{"formula": "GeFBr", "sg": "Pmn2_1, no. 31", "xc": "rVV10", "volume [Å³/atom]": 21.8}
{"formula": "BaMgLa2O5", "sg": "Immm", "xc": "r2SCAN", "volume [Å³/atom]": 15.6}
{"formula": "Mn2Bi", "sg": "P4/nmm", "xc": "PBEsol", "remark": "not the ground state", "volume [Å³/atom]": 16.8}
{"formula": "Ba4AuZn", "sg": "P4/mmm, no. 123", "xc": "rVV10", "volume [Å³/atom]": 41.8}
{"formula": "Mg2Si2PSb3", "sg": "C2", "xc": "LDA", "volume [Å³/atom]": 26.7}
{"formula": "TaVSn2", "sg": "I4mm", "case": "at 2 GPa", "xc": "r2SCAN+rVV10+SOC", "volume [Å³/atom]": 20.2}
{"formula": "SnVAsO6", "sg": "P312, no. 149", "xc": "r2SCAN+rVV10", "remark": "not the ground state", "volume [Å³/atom]": 10.3}
{"formula": "Ag4Cu", "sg": "Fmmm, no. 69", "xc": "HSE06", "volume [Å³/atom]": 16.6}
{"formula": "MnIr2", "sg": "Cmmm, no. 65", "xc": "r2SCAN+rVV10", "volume [Å³/atom]": 13.8}
{"formula": "MgZnO2", "sg": "C222, no. 21", "xc": "PBEsol", "volume [Å³/atom]": 11.8}
{"formula": "P", "sg": "R-3m", "case": "at 6 GPa", "experiment": "P (Cmce) at ambient pressure: volume 19.03 Å³/atom (293 K, diffraction)", "xc": "LDA", "volume [Å³/atom]": 16.6}
{"formula": "zinc-blende GaN", "sg": "F-43m", "case": "-1.5% uniaxial strain along [111]", "experiment": "unstrained GaN (P63mc): volume 11.52 Å³/atom (diffraction)", "xc": "LDA", "volume [Å³/atom]": 11.1}